DFT results

Formula, Space group, Case, Functional, Remark, Result, lab value
monoclinic HfSSe, C2/m, -, optB88-vdW, doubtful, m_e* 0.47 mₑ, -
cubic FeNi2O4, Fd-3m, +0.5% (001) biaxial strain, WC, doubtful, average volume per atom 9.2 Å³/atom, -
orthorhombic MgSc2V2Cd, Cmmm, +2.4% (001) biaxial strain, DFT-PBEsol, -, lattice parameter a 3.881 angstrom; b-axis lattice constant 14.33 angstrom; lattice parameter c 4.088 angstrom; crystal density 4.798 g/cm^3; mean nearest-neighbour distance 2.741 angstrom; shortest bond length from V to its first coordination sphere 2.569 angstrom, -
rhombohedral Li4Pt2AgAl, R-3m, -, DFT-PBEsol, -, average volume per atom 13.1 Å³/atom, -
rhombohedral IrCo, R-3m, -, DFT (LDA), -, average volume per atom 12.1 Å³/atom, -
zinc blende AgI, -, -, DFT-PBE, -, mean electronic dielectric constant ε_∞ 5.087, electronic permittivity = 4.9 (zincblende)
wurtzite Si0.5Ge0.5, -, +2.4% [11-20] uniaxial strain, DFT-r2SCAN, without LO-TO splitting, ω_max(Γ) 412 cm^-1, "Si0.5Ge0.5 (diamond-type random alloy, Fd-3m): highest zone-centre phonon = 490 cm⁻¹ (film, 300 K, Raman scattering)"
HfZrO4, Pmmn, "+2% biaxial strain in the (001) plane, other dimensions held", vdW-DF-cx, doubtful, orientationally averaged effective hole mass (harmonic average) 1.382 mₑ, -
hexagonal InVP2I2, P-6m2, +1% (0001) biaxial strain, optB88-vdW, -, electronic DOS in a window of about ±0.2 eV centered on the Fermi energy 0.458 states/eV per atom, -
tetragonal Mg2HgZnO4, P4/mmm, +1% (100) biaxial strain, MACE-MPA-0 (machine-learned potential), -, average volume per atom 11.6 Å³/atom, -
tetragonal AlScGaN3, I4mm, -, DFT-PBEsol, -, heat of formation -1.14 eV atom⁻¹, -
Rb2Cs2PCl, R-3m, -, PET-OMat-S (machine-learned potential), -, G_VRH 4.78 GPa; polycrystalline Young's modulus (Hill) 12.24 GPa; C11 18.04 GPa; C12 7.59 GPa; C13 5.95 GPa; C33 11.53 GPa, -
orthorhombic BaMgB8, Pmn21, -, MACE-MPA-0 (machine-learned potential), -, heat of formation 0.02 eV atom⁻¹, -
orthorhombic Pd3Cu, Pmmm, -, PET-OMat-S (machine-learned potential), without LO-TO splitting, ω_max(Γ) 210 cm^-1, -
tetragonal Au2ZnSiS4, I-42m, P = 2 GPa, DFT-r2SCAN, -, calculated smallest valence-to-conduction band gap at the same k-point 0.857 eV, -
monoclinic MgCdCu4Si2Se8, Pm, +1% (001) biaxial strain, DFT-PBEsol, -, calculated bandgap 0.54 eV, -
NiO, -, "2D sheet, biaxial strain ε_∥ = +1%", DFT-HSE06, "doubtful: the run may have ended in a false, metastable or unconverged electronic or spin state", total magnetic moment per atom 0.72 μB per atom, -
tetragonal Sr2RuZrO6, I4/m, -, DFT-PBE, -, crystal density 5.792 g/cm^3; mean nearest-neighbour distance 2.138 angstrom; lattice parameter a 5.705 angstrom; lattice parameter c 8.166 angstrom; mean bond length between the Zr site and its 6 nearest neighbours 2.085 angstrom, -
trigonal Rb5Hg3, P3m1, -, PET-OMAD-S (machine-learned potential), -, heat of formation -0.08 eV atom⁻¹, -
Pb2ZrSnO6, Amm2, -3% biaxial strain in the (100) plane, DFT-r2SCAN, -, mean in-plane normal stress in the tension-positive convention -9.978 GPa, -
trigonal InAl2Sb3, P3m1, -, LAK, -, calculated smallest valence-to-conduction band gap at the same k-point 1.126 eV, -
Ba2ZrTiO6, P4/mmm, "+2% biaxial strain in the (001) plane, other dimensions held", DFT-PBE, -, m_e* 0.69 mₑ, -
trigonal ScIn2Ga3N6, P31m, -, MACE-MPA-0 (machine-learned potential), -, lowest zone-centre optic mode frequency (negative when imaginary) 100.2 cm^-1, -
monoclinic HfSi7C8, Pm, -, TPSS, doubtful: it includes the strain energy of another functional's geometry, heat of formation -0.25 eV atom⁻¹, -